Crystal & Symmetry & System & Functional & Remark & Result & experimental value \\
\hline
cubic trilithium bismuthide & Fm-3m & - & PET-OMat-S (machine-learned potential) & - & volume 19 Å^3/atom & - \\
Hf$_{3}$ZrO$_{8}$ & P-4m2 & - & SCAN & - & theoretical direct band gap 4.934 eV & - \\
β-Zn2V2O7 & C2/m & -1.2% uniaxial strain along [100] & rSCAN & - & theoretical direct band gap 2.443 eV & - \\
FePd (iron palladium) & Pm-3m & - & EAM (force field) & not the ground state; without LO-TO splitting & highest-frequency Γ mode without LO–TO splitting 226 cm-1 & - \\
Si (elemental silicon) & - & - & revPBE & - & Poisson's ratio ν$_{H}$ in the Hill approximation 0.209; Vickers hardness (empirical model) 9.351 GPa; polycrystalline longitudinal sound velocity 8.662 km/s; polycrystalline shear wave velocity 5.253 km/s; Debye temperature from elastic wave velocities 628.6 K & Poisson's ratio 0.27 (diamond, single crystal, 300 K), Knoop hardness 1150 kgf/mm² (cubic, 298 K), longitudinal speed of sound 8.95 km/s (298 K, isotropic average from elastic moduli), transverse speed of sound 5.34 km/s, Debye temperature 625 K (approximate value) \\
SrFe$_{2}$TiO$_{6}$ & R32 & - & SevenNet-l3i5 (machine-learned potential) & - & minimum optical phonon frequency ω$_{min}$ at the Γ point (imaginary modes negative) -287.1 cm-1 & - \\
GaAlP$_{2}$ & R3m & - & GLLB-SC & - & average electron effective mass 0.34 m_0 & - \\
α-magnesium metal & - & - & PBE+D3(BJ) & - & volume 22 Å^3/atom & volume 23.79 Å³/atom (diffraction) \\
MgGeP$_{2}$ (magnesium germanium diphosphide) & Pna2$_{1}$ & - & DFT-PBEsol & - & harmonic mean of the directional hole effective masses 0.341 m_0 & - \\
Nb$_{2}$RuAg & P4/mmm & - & MACE-MPA-0 (machine-learned potential) & - & bulk modulus K 146 GPa & - \\
GeSiO$_{4}$ & Cc & -1.6% (001) biaxial strain & DFT-PBE & - & unit cell dimension a 5.050 Å; lattice constant b 8.730 Å; unit cell dimension c 8.559 Å; density ρ 2.901 g/cm^3; mean nearest-neighbour distance 1.650 Å; shortest Si–neighbor distance in the first coordination shell 1.622 Å & - \\
MoO$_{3}$ (molybdic oxide) & Cmcm & uniaxially strained by -2.4% along [001] & rev-vdW-DF2 & - & volume 13 Å^3/atom & unstrained MoO3 (Pnma): volume 12.68 Å³/atom (diffraction) \\